Simulation summary

Compound & Space group & Case & measured & Method & Computed band gap [eV] \\
\hline
Zn$_2$GaO$_2$N & #36 & - & - & B3LYP & 2.86 \\
CaScO(BO3) & Pnma & - & - & HSE06 & 6.19 \\
Zn$_2$Sn$_2$As$_3$N & #5 & - & - & HSEsol & 0.32 \\
beta-Ti$_3$Au & #223 & non-spin-polarized & Ti3Au (A15, Pm-3n): band gap = 0 eV (a metal, no gap) & r²SCAN & 0.00 \\
BiCuOS & P4/nmm & - & band gap = 1.07 eV (powder, infrared diffuse reflectance) & an optimally tuned hybrid with spin-orbit coupling & 1.08 \\
AgInW2O8 & P2/c & - & AgInW2O8 (P2/c): band gap = 3.12 eV (nanostructure, UV-vis diffuse reflectance) & HSE06 & 3.84 \\
Sr$_2$SnSe$_4$ & #40 & - & - & evGW0 & 3.53 \\
Ba$_{24}$FeSn$_7$O$_{40}$ & #5 & - & - & r²SCANh & 1.72 \\
Sc2Mo & P21/m & no spin & - & r²SCAN & 0.00 \\
alpha-beryllium oxide & - & - & band gap = 10.5 eV (300 K, average over anisotropy) & an optimally tuned hybrid & 11.44 \\
CaC2-III & C2/m & - & - & HSE06 & 3.54 \\
RbBiS$_2$ & #166 & - & band gap = 1.36 eV (300 K, thermal gap) & HSE06 & 2.06 \\